First-principles data

r2SCAN meta-GGA predicts that potassium sodium tantalum oxide (KNaTa2O6) (I4/mmm, #139) has a bulk modulus of 211 GPa. r2SCAN meta-GGA gives barium cobalt oxide (Ba3CoO5) (I4/mcm, #140) a formation energy of -2.41 eV/atom. r2SCAN meta-GGA gives intermetallic Hf2Ni (Pnma, #62) a bulk modulus of 137 GPa. r²SCAN+U gives lithium ruthenium tungsten oxide (LiRuWO6) (P-421m, #113) a formation energy of -1.84 eV/atom. r2SCAN meta-GGA gives potassium cobalt oxide (KCo4O8) (P21/c, #14) a formation energy of -1.17 eV/atom. When FeNbO4 (alloy, Pbcn) is measured, the band gap is 2.08 eV (photoelectrochemical spectral response). HSE06 hybrid DFT gives iron orthoniobate (FeNbO4) (I41md, #109) a calculated least direct gap of 3.48 eV. r2SCAN meta-GGA gives Cs2MnF5 (P4/mmm) a net magnetic moment of 0.00 μB/atom. DFT (PBE) gives Ta5In (P4/mmm) a bulk modulus of 165 GPa. r2SCAN meta-GGA predicts that intermetallic ReOsIr (Pnma, #62) has a formation energy of -0.19 eV/atom. r2SCAN meta-GGA gives copper scandium tungsten oxide (CuScW2O8) (P-1, #2) a net magnetic moment of 0.00 μB/atom. r2SCAN meta-GGA predicts that silver zinc vanadium oxide (AgZnVO4) (Pc, #7) has an energy above competing phases of 26 meV/atom. Experiment gives BiI3 (R-3) a cohesive energy of 1.62 eV per atom (heats of formation). Experiment gives BiI3 (hexagonal, R-3) a density of 5.778 g/cm³ (288 K). DFT (PBE) predicts that bismuth iodide (BiI3) (Pnma, #62) has a density of 4.41 g/cm³, an energy above competing phases of 24 meV/atom and a cohesive energy of 2.08 eV/atom. r²SCAN+rVV10 gives thallium mercury hafnium sulfide (Tl2HgHfS4) (I-42m, #121) a calculated band gap of 1.72 eV. r2SCAN meta-GGA gives LaRu3B2 (P6/mmm) a net magnetic moment of 0.00 μB/atom. r²SCAN+rVV10 gives rubidium mercury scandium fluoride (RbHgScF6) (Pmmm, #47) (nonmagnetic calculation) a formation energy of -3.11 eV/atom. r²SCAN+rVV10 predicts that strontium calcium sulfide (Sr3CaS4) (R-3m, #166) has a density of 3.43 g/cm³, an energy above competing phases of 10 meV/atom and a cohesive energy of 5.02 eV/atom.